According to SevenNet-0 (machine-learned potential), the calcium aluminum tantalum oxide Ca₂AlTaO₆ in Fm3̄m has a volume per atom of 12 Å^3/atom.
At the PET-OMat-S (machine-learned potential) level, the strontium calcium indium arsenide Sr₂CaIn₂As₄ in C2/m shows a volume per atom of 30 Å^3/atom.
According to HISS, VPd in Pmma has a volume per atom of 14 Å^3/atom.
According to AM05, BeCd₂MgSe₃Te in Cm has a volume per atom of 26 Å^3/atom.
According to SevenNet-0 (machine-learned potential), NbRh₂ intermetallic in P6₃/mmc has a volume per atom of 16 Å^3/atom.
At the HISS level, As₃Au₄Ba₂Ca₂P in Cm shows a volume per atom of 24 Å^3/atom.
At the PBEsol level, MnCo₂Sn₃ intermetallic in Cmmm shows a volume per atom of 17 Å^3/atom.
At the LDA level, Nb2WMo in Pmmm shows a volume per atom of 16 Å^3/atom.
According to LDA, Nb2Ru3Sn2 in R3m has a volume per atom of 17 Å^3/atom.
According to LDA, Sn2GeS3Se3 in P3m1 has a volume per atom of 22 Å^3/atom.
According to PET-OMAD-S (machine-learned potential), the strontium cadmium lead sulfide Sr₂CdPbS₄ in P2/m has a volume per atom of 25 Å^3/atom.
According to HSE06, ordered Cd₀.₂₅Zn₀.₇₅O in R3m (biaxial ε_∥ = -0.8%, (112̄0) plane) has a volume per atom of 13 Å^3/atom.
According to r2SCAN, Sr2SnSi2 in P2/m has a volume per atom of 27 Å^3/atom.
According to r2SCAN, ordered Mg₀.₅Zn₀.₅S in I4₁/amd has a volume per atom of 17 Å^3/atom.
According to r2SCAN, As₃BIn₄P₂ in R3m has a volume per atom of 25 Å^3/atom.
According to r2SCAN, Ba2PtGa in R3m has a volume per atom of 39 Å^3/atom.
According to MACE-MPA-0 (machine-learned potential), AgBiIn₂NiSb in C2 (under 4 GPa) has a volume per atom of 21 Å^3/atom.
At the rVV10 level, Nb2O2IBr3 in P1 (+1% uniaxial strain along [010]) shows a volume per atom of 24 Å^3/atom.
At the r2SCAN+D3(BJ) level, ClIrTe in P3m1 shows a volume per atom of 24 Å^3/atom.
According to r2SCAN-L, ordered Ge₀.₂₅Si₀.₇₅O₂ in Cmmm has a volume per atom of 8 Å^3/atom.
At the HSE06 level, B19 PtV in Pmma (-1.6% [010] uniaxial strain) shows a volume per atom of 14 Å^3/atom. Measurements on unstrained PtV (P4/mmm) find a volume of 14.08 Å³/atom (diffraction).
According to PBEsol, AgAl₂ClO₃ in Cm has a volume per atom of 14 Å^3/atom.
According to PBEsol, the strontium calcium oxide Sr₂CaO₃ in P3̄m1 (biaxial ε_∥ = -0.5%, (0001) plane) has a volume per atom of 16 Å^3/atom.
According to HSE06, the yttrium platinum telluride Y₂PtTe in R3m has a volume per atom of 27 Å^3/atom.
According to PBEsol, ordered Mg₀.₇₅Zn₀.₂₅O in Cmmm (biaxial ε_∥ = +2%, (001) plane) has a volume per atom of 10 Å^3/atom.
According to r2SCAN+SOC, Zr3Ti3Ge2Sb in P-62m has a volume per atom of 19 Å^3/atom.
At the HSE06 level, CaLaRu₂Sn₂ intermetallic in P4mm (biaxial ε_∥ = +4.5%, (001) plane) shows a volume per atom of 26 Å^3/atom.
At the HSE12s level, ZrIr₂Zn intermetallic in P4/mmm shows a volume per atom of 15 Å^3/atom.
According to LDA, ordered In₀.₄Al₀.₆P in I4̄m2 has a volume per atom of 22 Å^3/atom.
At the PBEsol level, C₂CsO₂ in C2/m shows a volume per atom of 19 Å^3/atom.
According to CHGNet 0.3.0 (machine-learned potential), ordered HgS₀.₅Te₀.₅ in P3m1 (remark: doubtful: it relaxed to a cell whose proportions differ from the given one's by over 8%) has a volume per atom of 31 Å^3/atom.
According to HSE06, AlC₃NSn₃ in Pm has a volume per atom of 15 Å^3/atom.